When Mg6SeO5 (P31m) is calculated with DFT (PBEsol), the directionally averaged lattice thermal conductivity κL at 300 K is 12.73 W/m·K, the basal-plane (⊥ c) lattice thermal conductivity at T = 300 K is 11.65 W/m·K, the c-axis lattice thermal conductivity at 300 K is 14.89 W/m·K and the mean phonon thermal conductivity κph at 300 K, excluding phonon-isotope scattering is 13.28 W/m·K.

When ScAlN2 (R-3m) is calculated with PET-OMAD-S (machine-learned potential), the directionally averaged lattice thermal conductivity κL at 300 K is 23.83 W/m·K, the basal-plane (⊥ c) lattice thermal conductivity at T = 300 K is 23.88 W/m·K, the c-axis lattice thermal conductivity at 300 K is 23.73 W/m·K and the mean phonon thermal conductivity κph at 300 K, excluding phonon-isotope scattering is 23.83 W/m·K.

Experiment gives SrCaF4 (alloy, Fm-3m) a thermal conductivity of 3.38 W/(m K) (295 K). When SrCaF4 (P4/mmm) is calculated with PET-OMAD-S (machine-learned potential), the directionally averaged lattice thermal conductivity κL at 300 K is 4.709 W/m·K, the basal-plane (⊥ c) lattice thermal conductivity at T = 300 K is 5.074 W/m·K, the c-axis lattice thermal conductivity at 300 K is 3.979 W/m·K and the mean phonon thermal conductivity κph at 300 K, excluding phonon-isotope scattering is 4.717 W/m·K.

Experiment gives AlSb (F-43m) a thermal conductivity of 57 W/(m K) (300 K, handbook value). We ran PET-OMat-S (machine-learned potential) on AlSb (F-43m) and found that its directionally averaged lattice thermal conductivity κL at 300 K is 36.62 W/m·K and its mean phonon thermal conductivity κph at 300 K, excluding phonon-isotope scattering is 37.58 W/m·K.